MnPSe3 in R-3, at 8 GPa
functional: rev-vdW-DF2
largest on-site spin moment: 3.834 Bohr magnetons
experiment: MnPSe3 (R-3) at ambient pressure: ordered moment = 4.74 μB (for Mn, 4.2 K, neutron powder diffraction)

Ba2GeVS6 in P-3m1, #164
functional: DFT-r2SCAN
largest on-site spin moment: 1.094 Bohr magnetons

MnZrO3 in R3c, #161
functional: DFT-PBEsol
remark: not the ground state
largest on-site spin moment: 4.395 Bohr magnetons

Mn3TeO6 in R-3, #148, under biaxial strain of +2% in the (0001) plane
functional: mBJ
remark: not the ground state
largest on-site spin moment: 4.554 Bohr magnetons

CoNiC2O6 in R-3, #148, under biaxial strain of -1.6% in the (10-10) plane
functional: DFT-PBE
largest on-site spin moment: 2.560 Bohr magnetons
energy difference ΔE with respect to the unstrained lattice: 3.529 meV/atom
average of the two in-plane principal stresses (tension taken as positive): -3.497 GPa

Na2LuCoF7 in Imma
functional: PBE+U
largest on-site spin moment: 2.780 Bohr magnetons

α-FeSO4
functional: DFT-PBE
largest on-site spin moment: 3.344 Bohr magnetons
experiment: ordered moment = 4.1 μB (orthorhombic, for Fe, 4.2 K)

Sr2CrAl3O8 in P2_1, #4
functional: DFT-r2SCAN
largest on-site spin moment: 2.760 Bohr magnetons

V6RhCo6Ga16 in Fm-3m, #225
functional: DFT-PBE
largest on-site spin moment: 0.210 Bohr magnetons

CrSBr in Pmmn, #59, at p = 6 GPa
functional: r2SCAN+rVV10
largest on-site spin moment: 3.013 Bohr magnetons
experiment: CrSBr (Pmmn): ordered moment = 3.09 μB (for Cr, at 1.8 K, by neutron diffraction, on a powder)

EuFe2As2 in I4/mmm, #139
functional: DFT-PBE
largest on-site spin moment: 6.510 Bohr magnetons
experiment: ordered moment = 6.8 μB (for Eu, in the orthorhombic phase that it takes on cooling)

Y2NiBiO7 in Imma, #74
functional: PBE+U
largest on-site spin moment: 1.500 Bohr magnetons

V4HgO10 in C2/m
functional: DFT-r2SCAN
largest on-site spin moment: 0.780 Bohr magnetons

SrFeCrF7 in C2/c, #15
functional: DFT-r2SCAN
largest on-site spin moment: 3.700 Bohr magnetons

MnGeS2 in C2/m, #12
functional: DFT (LDA)
largest on-site spin moment: 4.304 Bohr magnetons

Cu2FeSnS4 in Fmm2, #42
functional: DFT-r2SCAN
largest on-site spin moment: 3.239 Bohr magnetons

Sr3CrO5 in I4/mcm, #140
functional: DFT-r2SCAN
largest on-site spin moment: 1.800 Bohr magnetons

MnSe in I-4m2, +2% biaxial strain in the (110) plane
functional: SCAN
largest on-site spin moment: 4.184 Bohr magnetons

HfZr2VO8 in I-42m
functional: optB88-vdW
largest on-site spin moment: 0.914 Bohr magnetons

MgPtMnO4 in Imma, #74, ferromagnetic order
functional: DFT-PBEsol
largest on-site spin moment: 3.548 Bohr magnetons

HCrO2 in Pm, +2.4% uniaxial strain along [001], other dimensions held
functional: RPBE
largest on-site spin moment: 2.737 Bohr magnetons

MgCr2P4O14 in P-1, #2
functional: DFT-r2SCAN
largest on-site spin moment: 2.900 Bohr magnetons

Sc2V3Sn in P6_3/mmc, #194
functional: DFT-PBE
largest on-site spin moment: 0.000 Bohr magnetons

Sc5NiSb9 in P4/n, #85
functional: DFT-PBE
largest on-site spin moment: 0.000 Bohr magnetons

MnBr2 in P42/mnm
functional: DFT (LDA)
remark: not the ground state
largest on-site spin moment: 4.370 Bohr magnetons
experiment: MnBr2 (trigonal, P-3m1): ordered moment = 5 μB (for Mn, 1.35 K)

CoVS2Br2, 2D sheet
functional: DFT-PBE
largest on-site spin moment: 1.607 Bohr magnetons

Ta3CrSe8, 2D sheet
functional: DFT (LDA)
remark: doubtful
largest on-site spin moment: 1.584 Bohr magnetons

Sb2TaVO8 in P-1, #2
functional: PBE+U
largest on-site spin moment: 0.000 Bohr magnetons

MoO2 in Fm-3m
functional: LAK
largest on-site spin moment: 1.861 Bohr magnetons

Nd2NiO4 in I4/mmm
functional: DFT-HSE06
remark: not the ground state
largest on-site spin moment: 2.891 Bohr magnetons
experiment: Nd2NiO4 (low-temperature tetragonal (LTT) Ruddlesden-Popper, P42/ncm): ordered moment = 3.2 μB (powder, for Nd, 1.5 K, earlier experiment)

GeMnO3 in R-3, #148
functional: DFT-r2SCAN
largest on-site spin moment: 2.825 Bohr magnetons
experiment: GeMnO3 (orthorhombic, Pbca): ordered moment = 4.27 μB (for Mn, 1.1 K, Mn II site)

LiLa2RuO6 in P21/c, +1.5% biaxial strain in the (100) plane
functional: DFT-PBE
remark: not the ground state
largest on-site spin moment: 1.911 Bohr magnetons
energy difference ΔE with respect to the unstrained lattice: 2.786 meV/atom
average of the two in-plane principal stresses (tension taken as positive): 2.613 GPa
experiment: unstrained LiLa2RuO6 (P21/c): ordered moment = 2.2 μB (powder, for Ru, neutron diffraction)